Calculated properties

r²SCAN gives Zn2NiSm [Cmcm] a room-temperature resistivity of 30.1 uOhm cm.
PBEsol predicts that Tc5Ti2Ge2 [P3m1] has an E_form of -0.41 eV atom⁻¹.
r²SCAN predicts that Rh3Bi3O11 [P-1] (remark: the magnetic order is undecided) has a maximum local magnetic moment of 0.43 μB, a spontaneous magnetization of 0.11 T and a spin polarization ratio at the Fermi energy (absolute value) of 38 %.
HSE06 gives Sn2CaSr5Se4S4 [Cm] a theoretical band gap of 0.95 eV.
r²SCAN gives InHf2C MAX phase a shear elastic modulus of 102 GPa and a tensile modulus of 245 GPa.
vdW-DF3-opt2 predicts that Ba3Al2Si3 [R32] has a crystallographic density D_x of 3.75 g/cm^3, an energy relative to competing phases of 123 meV per atom and a DOS at E_F of 0.43 per eV per atom.
anisotropic Eliashberg theory in r2SCAN predicts that Tb5PbTe5 [C2/m] has a superconducting transition temperature from anisotropic Eliashberg theory with the r2SCAN functional of 0.0 K.
HSE06 gives MoBi4TeO12 [P2_1] a theoretical smallest direct gap of 3.10 eV.
r2SCAN+U gives bixbyite-type Fe2O3 a K_0 of 202 GPa. In the lab, Fe2O3 (corundum type (alpha), R-3c) shows a bulk modulus of 207 GPa (single crystal, single-crystal XRD compression).
anisotropic Eliashberg theory in r2SCAN gives Zr5O2N [C2/c] a superconducting transition temperature from anisotropic Eliashberg theory with the r2SCAN functional of 1.4 K.
r2SCAN+U predicts that FeZnOF3 [P2_1/m] has a K_0 of 45 GPa.
r2SCAN+rVV10 gives YLaTe4S2 [Amm2] a crystallographic density D_x of 6.01 g/cm^3, an energy relative to competing phases of 66 meV per atom, a crystal binding energy relative to isolated atoms of 4.48 eV atom⁻¹ and a DOS at E_F of 0.15 per eV per atom.
r²SCAN gives a Mn2ReB(0 1 1) slab [Cmcm] a specific surface energy of 2.58 J/m².
r²SCAN gives Sc3B4O [P-6m2] a crystallographic density D_x of 3.88 g/cm^3, an energy relative to competing phases of 59 meV per atom, a crystal binding energy relative to isolated atoms of 6.41 eV atom⁻¹ and a DOS at E_F of 0.34 per eV per atom.
r2SCAN+rVV10 predicts that a ZnSiAs2(1 0 2) slab [P-42c] (remark: may be polar) has a specific surface energy of 0.94 J/m².
r²SCAN gives InBaLiNaKTe3 [P3m1] a shear elastic modulus of 8 GPa and a tensile modulus of 21 GPa.
HSE06 gives SnBi2AgTlSe2S3 [R3m] a theoretical smallest direct gap of 0.54 eV.
r²SCAN gives ScCu2YO4 [R-3m] a crystallographic density D_x of 4.80 g/cm^3, an energy relative to competing phases of 60 meV per atom and a crystal binding energy relative to isolated atoms of 5.95 eV atom⁻¹.
r²SCAN predicts that B2 VRu [Pm-3m] has a K_0 of 250 GPa.
HSE06 predicts that wolframite-type TaGaO4 has a theoretical smallest direct gap of 5.38 eV and a theoretical band gap in the presence of spin-orbit coupling of 5.17 eV. When TaGaO4 (P2/c) is measured, the band gap is 4.61 eV (powder, diffuse reflectance).
r²SCAN gives NiLi4H4 [P4_2/n] a K_0 of 34 GPa.
HSE06 predicts that TiP2O6S [Fdd2] has a theoretical smallest direct gap of 3.38 eV.
r²SCAN predicts that Cs2SiP2 [Ibam] has a crystallographic density D_x of 3.53 g/cm^3, an energy relative to competing phases of -119 meV per atom and a crystal binding energy relative to isolated atoms of 3.18 eV atom⁻¹.
r2SCAN+rVV10 predicts that BiRhHf [P6_3mc] (spin-unpolarized) has a mean atomic volume of 20.9 Å³ per atom.
derived from AMSET without the carriers' screening of phonons (r2SCAN's bands fitted to HSE06's, with spin-orbit coupling), and from the phonons' Boltzmann equation (r2SCAN+rVV10) predicts that Sn2Ir4LaGeSb9 [P1] (temperature: 300, bands: hse06, carriers: electrons, doping: 19) has a ZT at optimal n-type doping (T = 300 K, calculated κ_L) of 0.23.
r²SCAN gives a WScC2(10-12) slab [P6_3/mmc] a specific surface energy of 1.97 J/m².
HSE06 predicts that AlVO4 [C2/m] has a theoretical smallest direct gap of 3.91 eV.
r2SCAN+rVV10 gives CdCsAs [P6_3/mmc] a crystallographic density D_x of 5.17 g/cm^3, an energy relative to competing phases of 42 meV per atom and a crystal binding energy relative to isolated atoms of 2.25 eV atom⁻¹.
r2SCAN+rVV10 predicts that BaRb2GeTe4 [P2_12_12] has a total magnetic moment per atom of 0.00 μB/atom.
r²SCAN predicts that W4Mo3Te6S8 [P-6] has a r2SCAN electronic dielectric constant of 12.44.
optB86b-vdW predicts that Rb2O [P-3m1] has a crystallographic density D_x of 3.57 g/cm^3. Experiment gives Rb2O (cubic, Fm-3m) a density of 4 g/cm³ (298 K).
PBEsol predicts that Ga3Ge2As2 [Cm] has an E_form of -0.13 eV atom⁻¹.